According to MACE-MPA-0 (machine-learned potential), intermetallic CaCoSn [P4/nmm] has an elastic stiffness coefficient c$_{44}$ of 19.60 GPa, a Γ-point frequency of the computational cell's topmost phonon branch of 208.8 1/cm, a Poisson's ratio (Hill) of 0.263, a v$_{L}$ (polycrystal) of 3.819 km/s, a v$_{t}$ (polycrystal) of 2.166 km/s and a Θ$_{D}$ (elastic) of 254.3 K.
According to PET-OMat-S (machine-learned potential), ordered CsCdP$_{0.5}$Sb$_{0.5}$ [P4mm] has an elastic stiffness coefficient c$_{44}$ of 9.13 GPa, a Γ-point frequency of the computational cell's topmost phonon branch of 195.9 1/cm, a Poisson's ratio (Hill) of 0.223, a v$_{L}$ (polycrystal) of 2.434 km/s, a v$_{t}$ (polycrystal) of 1.454 km/s and a Θ$_{D}$ (elastic) of 146.9 K.
Experiment gives Al (Fm-3m) a Poisson's ratio of 0.35 (polycrystal, 295 K) and a longitudinal speed of sound of 6.42 km/s (approximate). Experiment gives Al (phase not stated) a transverse speed of sound of 3.04 km/s (298 K, orientation average) and a Debye temperature of 390 K (100 to 300 K, calorimetric, chosen to fit specific heat at 100-300 K). At the PET-MAD-S 1.6 (machine-learned potential) level, hcp Al [P63/mmc] shows an elastic stiffness coefficient c$_{44}$ of 17.24 GPa, a Poisson's ratio (Hill) of 0.343, a v$_{L}$ (polycrystal) of 6.714 km/s, a v$_{t}$ (polycrystal) of 3.281 km/s and a Θ$_{D}$ (elastic) of 435.3 K.
According to PET-OMAD-S (machine-learned potential), the calcium lanthanum telluride CaLaTe$_{2}$ [P4/mmm] has an elastic stiffness coefficient c$_{44}$ of 9.41 GPa, a Γ-point frequency of the computational cell's topmost phonon branch of 162.8 1/cm, a Poisson's ratio (Hill) of 0.305, a v$_{L}$ (polycrystal) of 3.726 km/s, a v$_{t}$ (polycrystal) of 1.972 km/s and a Θ$_{D}$ (elastic) of 206.8 K.
According to DFT (r2SCAN), the indium bismuth telluride InBiTe$_{2}$ [R$\bar{3}$m] has an elastic stiffness coefficient c$_{44}$ of 35.54 GPa, a Poisson's ratio (Hill) of 0.221, a v$_{L}$ (polycrystal) of 2.961 km/s, a v$_{t}$ (polycrystal) of 1.773 km/s and a Θ$_{D}$ (elastic) of 180.7 K.
According to PET-MAD-S 1.6 (machine-learned potential), intermetallic Ba$_{2}$HgSn [P4/mmm] has an elastic stiffness coefficient c$_{44}$ of 27.45 GPa, a Γ-point frequency of the computational cell's topmost phonon branch of 121.8 1/cm, a Poisson's ratio (Hill) of 0.188, a v$_{L}$ (polycrystal) of 3.215 km/s, a v$_{t}$ (polycrystal) of 1.992 km/s and a Θ$_{D}$ (elastic) of 196.3 K.
According to PET-OMat-S (machine-learned potential), Ga2GeTe [R-3m] has an elastic stiffness coefficient c$_{44}$ of 26.44 GPa, a Γ-point frequency of the computational cell's topmost phonon branch of 138.8 1/cm, a Poisson's ratio (Hill) of 0.336, a v$_{L}$ (polycrystal) of 3.610 km/s, a v$_{t}$ (polycrystal) of 1.794 km/s and a Θ$_{D}$ (elastic) of 212.2 K.
At the MACE-MPA-0 (machine-learned potential) level, intermetallic Ti$_{4}$IrCu [P4/mmm] shows an elastic stiffness coefficient c$_{44}$ of 91.85 GPa, a Poisson's ratio (Hill) of 0.316, a v$_{L}$ (polycrystal) of 5.548 km/s, a v$_{t}$ (polycrystal) of 2.878 km/s and a Θ$_{D}$ (elastic) of 385.1 K.